We ran MACE-MPA-0 (machine-learned potential) on Hf2Nb3C5 in R-3m and found that its bulk modulus is 308 GPa.
We ran Stillinger-Weber (force field) on GaN (+1.5% biaxial strain in the (0001) plane) and found that its volume is 11.7 Å³ per atom. Experimentally, unstrained GaN (P63mc) has a volume of 11.52 Å³/atom (diffraction).
We ran vdW-DF-cx on GeSiTaTi in Pmmm, orthorhombic (-3% biaxial strain in the (001) plane) (remark: doubtful: the average over energy may be far from the value at the Fermi level itself, and can even change the other way) and found that its density of states within about 0.2 eV of the Fermi level is 0.514 states/eV per atom.
We ran r2SCAN meta-GGA on MgO2Zn in Pm, monoclinic and found that its theoretical band gap is 2.33 eV. Measurements on Mg0.5Zn0.5O (alloy) find a band gap of 4.5 eV (film, metastable solid solution).
When O2PbSn in P4mm, tetragonal (-4.5% biaxial strain in the (001) plane) is calculated with PBE+D3(BJ), the lowest optical phonon at the zone centre (negative if imaginary) is 101.4 cm⁻¹.
When an atomically thin sheet of HfOSe (+0.5% biaxial strain in its plane) is calculated with DFT (PBE), the energy relative to the unstrained cell is 0.799 meV/atom and the mean in-plane stress, positive in tension is 0.748 N/m.
We ran GW (G0W0 from PBE) on AsGaP2Te6 in R3, rhombohedral and found that its theoretical band gap is 0.58 eV.
When BiISe in Pnma, orthorhombic is calculated with r2SCAN meta-GGA, the electron effective mass is 0.28 electron masses.
When rock-salt SnTe in Fm-3m, cubic is calculated with optB88-vdW, the bulk modulus is 39 GPa. Experiment gives it a bulk modulus of 42 GPa (rock-salt).
We ran DFT (PBEsol) on Fe3Ni3C2 in C2 and found that its density of states within about 0.2 eV of the Fermi level is 0.773 states/eV per atom, its spin polarisation near the Fermi level is -32.01 % and its largest spin moment on one atom is 1.879 μB.
When VSn2S5Se in P3m1 is calculated with HSEsol (remark: doubtful: the cells may be in different spin or electronic states, so their differences needn't come from the stated change), the largest spin moment on one atom is 1.611 μB.
When GeSi5 in P3m1, trigonal (+2.25% biaxial strain in the (0001) plane) is calculated with PET-OMat-S (machine-learned potential), the energy relative to the unstrained cell is 12.60 meV/atom and the mean in-plane stress, positive in tension is 4.106 GPa.
When MgO3Si in C2/m, monoclinic (+1.5% biaxial strain in the (100) plane) is calculated with MACE-MPA-0 (machine-learned potential), the lowest optical phonon at the zone centre (negative if imaginary) is 150.4 cm⁻¹.
We ran DFT (PBE) on cubic perovskite AlLaO3 (+1% uniaxial strain along [110]) and found that its theoretical smallest direct gap is 3.516 eV. When unstrained AlLaO3 (perovskite, R-3c) is measured, the band gap is 5.6 eV.
We ran MACE-MPA-0 (machine-learned potential) on Cu7O4Tl in C2/m, monoclinic and found that its shear modulus (Hill average) is 7.87 GPa, its Young's modulus (Hill average) is 22.79 GPa, its Poisson's ratio (Hill average) is 0.448, its longitudinal speed of sound in a polycrystal is 3.537 km/s, its transverse speed of sound in a polycrystal is 1.091 km/s and its elastic Debye temperature is 150.3 K.
We ran DFT (PBEsol) on Br2ITl3 in P-6m2, hexagonal (+1% uniaxial strain along [0001]) and found that its lattice constant a is 4.507 Å, its lattice constant c is 12.49 Å, its density is 6.802 g/cm³, its mean distance to the nearest neighbour is 3.305 Å, its shortest distance from Tl to its first shell of neighbours is 3.277 Å and its longest distance from Tl to its first shell of neighbours is 3.427 Å.
When Cu5NiSn2 in Pm, monoclinic (+1.6% uniaxial strain along [001]) is calculated with DFT (PBEsol), the longest distance from Cu to its first shell of neighbours is 2.873 Å and the mean transverse strain is -0.541 %.
When WMoSe2Te2 in P-6m2 (+1% biaxial strain in the (0001) plane) is calculated with rev-vdW-DF2 (remark: doubtful), the hole mass (harmonic mean over directions) is 1.050 m_e.
When TiMoC in P31m is calculated with DFT (PBE), the density of states within about 0.2 eV of the Fermi level is 0.602 states/eV per atom.
When SnSi3 in P3m1 (+3.6% uniaxial strain along [1-100]) is calculated with GFN1-xTB (tight binding), the lowest optical phonon at the zone centre (negative if imaginary) is 55.13 cm⁻¹.
When Na4NiO16V7 in Pm, monoclinic is calculated with r2SCAN meta-GGA, the magnetic moment is 0.39 μB per atom.
When SbFeNi2O6 in R3 (+2% biaxial strain in the (0001) plane, other dimensions held) is calculated with DFT (PBE), the mean distance to the nearest neighbour is 1.995 Å, the shortest distance from O to its first shell of neighbours is 1.965 Å and the longest distance from O to its first shell of neighbours is 2.241 Å.
We ran PBE+U on Ca2CuNi2O5 in Cmmm, orthorhombic and found that its magnetic moment is 0.00 μB per atom.
When CoHfNiSi2 in I-4m2, tetragonal (+1.2% biaxial strain in the (110) plane) is calculated with DFT (PBEsol), the density of states within about 0.2 eV of the Fermi level is 0.697 states/eV per atom, the spin polarisation near the Fermi level is 5.40 %, the largest spin moment on one atom is 0.281 μB, the energy relative to the unstrained cell is 4.107 meV/atom and the mean in-plane stress, positive in tension is 4.182 GPa.